| formula | symmetry | case | method | remark | result | lab value |
|---|---|---|---|---|---|---|
| Co2Fe (11-20) | P-3m1 | d_slab = 6.2 Å | revPBE | - | density of states within about 0.2 eV of the Fermi level 1.081 states/eV per atom; spin polarisation near the Fermi level -68.81 %; largest spin moment on one atom 2.917 μB | - |
| BAs | P-6m2 | sheet, 3 layers | HSE06@PBE | - | ionization energy 5.1 eV | - |
| GeN4Si2 | P21/m | neutral N vacancy (V_N) (site 2 of 4), 28-atom supercell, elemental reference states | vdW-DF-cx | doubtful: it includes the strain energy of another functional's geometry | formation energy 5.4 eV | - |
| ordered In0.4Ga0.6As (100) | I-4m2 | d_slab = 4.1 Å | PBEsol | - | ionization energy 5.1 eV | - |
| MoP3TaW | Cm | - | PET-OMAD-S (machine-learned potential) | - | bulk modulus 218 GPa | - |
| AsSbSrZn2 | P3m1 | - | MACE-MPA-0 (machine-learned potential) | - | elastic constant C44 12.56 GPa; Poisson's ratio (Hill average) 0.329; longitudinal speed of sound in a polycrystal 3.647 km/s; transverse speed of sound in a polycrystal 1.842 km/s; elastic Debye temperature 209.0 K | - |
| SrIn2P2 | P63/mmc | neutral Li interstitial, 30-atom cell, from the pure elements | LDA | doubtful: it includes the strain energy of another functional's geometry | formation energy -0.2 eV | - |
| MoNiP2 (10-10) | P63/mmc | d_slab = 5.8 Å | PBE | - | surface energy 1.6 J/m² | - |
| AlBi2O6Sc | R3 | Cd replacing Bi (Cd_Bi) (site 1 of 2), dopant: Cd, 25% | PBEsol | doubtful | net spin moment of the cell 0.979 μB | - |
| Al2Ba3Si2 (010) | Immm | d_slab = 10.0 Å | PBEsol | - | mean distance to the nearest neighbour 2.855 Å; distance between the film's outermost nuclei 8.193 Å; shortest distance between two atoms 2.494 Å | - |
| AuSn2 | Pbca | - | PBE | - | density of states within about 0.4 eV of the Fermi level 0.397 states/eV per atom | - |
| Y2TaNbO8 | P2 | - | PBE | - | hole mass (harmonic mean over directions) 1.870 m_e; energy of mixing from YNbO4 and YTaO4 in the P2/c structure 0.372 meV/atom | - |
| LuZr | Cm | - | PET-OMat-S (machine-learned potential) | - | volume 26 Å³ per atom | - |
| ordered PbS0.5Se0.5 | R-3m | Sb replacing Pb (Sb_Pb), +1.5% biaxial strain in the (0001) plane (cubic {111}), 1 in 14 substituted | PET-OMAD-S (machine-learned potential) | - | substitution energy 1.0 eV | - |
| NbS7SeW3 | P3m1 | neutral Se on the S site (Se_S) (site 2 of 7), 36-atom supercell, elemental reference states | PBE+D3(BJ) | - | formation energy 0.5 eV | - |
| CdCl2 | - | In replacing Cd (In_Cd) in a sheet, dopant: In, 14.3% | HSE06@PBE | - | theoretical widest gap near the Fermi level 3.136 eV; theoretical gap between filled and empty levels 1.011 eV | - |
| GaN (10-10) | - | d_slab = 5.6 Å | PBE | - | surface energy 1.4 J/m² | - |
| ordered CdTe0.5S0.5 | Cm | - | Stillinger-Weber (force field) | - | volume 29 Å³ per atom | - |
| ordered In0.5Ga0.5Sb | R3m | Te replacing Sb (Te_Sb) (next to 4 In), dopant: Te, 6.25% | r2SCAN | doubtful | density of states within about 0.4 eV of the Fermi level 0.109 states/eV per atom | - |
| Li2N2Zr (10-11) | P-3m1 | d_slab = 10.0 Å | PBEsol | - | surface energy 2.3 J/m² | - |
| As2Ga3Sb (010) | Cc | d_slab = 10.7 Å | BLYP | doubtful: it includes the strain energy of another functional's geometry | surface energy 0.3 J/m² | - |
| C15 ZrFe2 | Fd-3m | - | PBE | - | density of states within about 0.4 eV of the Fermi level 0.819 states/eV per atom; spin polarisation near the Fermi level -12.61 %; largest spin moment on one atom 1.900 μB | ordered moment = 2.11 μB (single crystal, for Fe, 4.2 K, polarized and unpolarized neutron diffraction) |
| Co | - | (001) film, about 12 Å thick, with Ni for the outermost Co | PBE | - | mean distance to the nearest neighbour 2.460 Å; height between the outermost atoms 10.47 Å; distance from a replaced site to the nearest atom of the rest of the film 2.438 Å | - |
| As2NbO10Ta | P4mm | - | PBE | - | formation energy -1.9 eV per atom | - |